Crystal  Symmetry  System  lab value  Method  Result
CrCl3 (chromium chloride)  P3212, #153  -  ordered moment 2.82 μB (for Cr, 4.2 K)  DFT-LDA  maximum local spin moment 2.716 Bohr magnetons
Y3Rh2CoGa8 intermetallic  Immm, #71  -  -  GGA-PBE  maximum local spin moment 0.570 Bohr magnetons
Mn5O8 (manganese oxide)  C2/m, #12  -  ordered moment 2.4 μB (for Mn, 9 K, neutron powder diffraction)  RPBE  maximum local spin moment 3.460 Bohr magnetons
Ti3VO8 (titanium vanadium oxide)  Cmmm, #65  (001)-plane biaxial strain: +2.4%, cell clamped out of plane  -  GGA-PBEsol  maximum local spin moment 0.831 Bohr magnetons; mean biaxial stress (tension positive) 9.940 GPa